Simulation summary

In the lab, YAl3 (P63/mmc) shows a formation enthalpy of -0.4809 eV/atom (Calvet calorimetry). Calculations on alpha-yttrium trialuminide with PBE yield an enthalpy of formation of -0.44 eV/atom.
Experimentally, LiNbO3 (R3c) has a formation enthalpy of -1342 kJ/mol, or -2.782 eV/atom (rhombohedral, powder, 298 K, oxide melt solution calorimetry with thermochemical cycle). With PBE+D3, we obtain for ferroelectric LiNbO3 (R3c) an enthalpy of formation of -2.61 eV/atom.
Experimentally, Cu2ZnSnS4 (I-4) has a formation enthalpy of -468 kJ/mol, or -0.606 eV per atom (at 298 K, by reaction calorimetry from simple sulphides). Calculations on copper zinc tin sulfide (Cu2ZnSnS4) (I-4) with HSE06, corrected for spin-orbit coupling yield an enthalpy of formation of -0.59 eV/atom.
Calculations on Cs2AgVS4 (Fddd) with PBE yield an enthalpy of formation of -1.01 eV/atom.